First-principles data

Formula, Space group, System, Functional, Remark, Result, measured
PbCdSSe, "P3m1, no. 156", -0.5% uniaxial strain along [11-20], PBEsol, -, direction-averaged hole mass mh (harmonic mean) 0.484 mₑ; strain-induced change in total energy 0.109 meV per atom; tension-positive uniaxial stress -0.293 GPa, -
Sn3CGe2, "I-4m2, no. 119", -, r²SCAN+rVV10, -, mean atomic volume 23.9 A^3/atom, -
ScAlN2, C2/m, -, PET-OMAD-S (machine-learned potential), -, formation energy from the elements -1.61 eV atom⁻¹, -
Sn2HfS6, "P-3m1, no. 164", "-3% biaxial strain in the (0001) plane, other dimensions held", PBEsol, -, effective mass of electrons 0.47 mₑ, -
AgCu3Ni2Sn2, "Amm2, no. 38", -, PBE, -, mean atomic volume 14.8 A^3/atom, -
SrCaZrTiO6, "P-42c, no. 112", -1% uniaxial strain along [001], rigid-ion Morse (force field), -, mean atomic volume 12.7 A^3/atom, -
GeAs2S2Te2, R3m, -, r2SCAN, doubtful: it includes the strain energy of another functional's geometry, formation energy from the elements 0.11 eV atom⁻¹, -
WAl5, "P6322, no. 182", -, RPBE, -, DOS near EF (about ±0.4 eV) 0.181 states/eV per atom, -
ordered W0.5Mo0.5O3, "P4cc, no. 103", -1.5% biaxial strain in the (001) plane, PET-OMat-S (machine-learned potential), -, mean atomic volume 13.8 A^3/atom, -
copper antimony disulphide, "C2/m, no. 12", -, r2SCAN, -, N(EF) 0.097 states/eV per atom, -
In2Ga2PAs3, "R3m, no. 160", -, PBE+D3(BJ), -, calculated Eg 0.00 eV, -
Mn2AsP2, P63/mmc, +2.25% biaxial strain in the (11-20) plane, LDA, -, DOS near EF (about ±0.2 eV) 0.736 states/eV per atom, -
Co2Pd, "P-3m1, no. 164", -2% biaxial strain in the (0001) plane, PBEsol, -, calculated Eg 0.00 eV, -
NaCl-type rubidium bromide, -, -1.5% biaxial strain in the (110) plane, PBEsol, without LO-TO splitting, highest Γ-point phonon frequency 100 1/cm, "RbBr (Fm-3m): highest zone-centre phonon = 88 cm⁻¹ (film, far-infrared transmission)"
sodium tetrathiophosphate, "I-43m, no. 217", +3% uniaxial strain along [111], PBEsol, -, wavenumber of the lowest-lying optical phonon at the Brillouin zone centre (negative if imaginary) 73.64 1/cm; average high-frequency dielectric constant 4.364; mean long-wavelength refractive index 2.089; birefringence (ne − no) -0.012, -
Ge5C7, "Cm, no. 8", at 6 GPa, r2SCAN, -, maximum first-shell C–neighbour separation r_max 2.180 Å; relative change in volume ΔV/V0 -5.408 %, -
Zr2HfO6, P-3m1, at 2.5 GPa, r2SCAN, -, direction-averaged hole mass mh (harmonic mean) 0.711 mₑ, -
LaScAl2O6, "P-3m1, no. 164", +0.5% biaxial strain in the (10-10) plane, r2SCAN, -, calculated Eg 3.91 eV, -
MnFeCo2Ni4, "Pmm2, no. 25", -, PBE, -, formation energy from the elements -0.06 eV atom⁻¹, -
zinc germanium dinitride, "Ima2, no. 46", -, PBEsol, -, DOS near EF (about ±0.2 eV) 0.096 states/eV per atom, -
Ga2InN3, "P-3m1, no. 164", -1% uniaxial strain along [11-20], PBE, -, mean atomic volume 10.8 A^3/atom, -
NaLaW2Se8, "I-4, no. 82", -, PBEsol, -, formation energy from the elements -0.55 eV atom⁻¹, -
RbCuTiN2, P-4m2, +1.6% biaxial strain in the (110) plane, HSE06, -, calculated Eg 1.73 eV, -
La2ScBiO6, "Fm-3m, no. 225", -, revPBE, -, calculated Eg 0.17 eV, -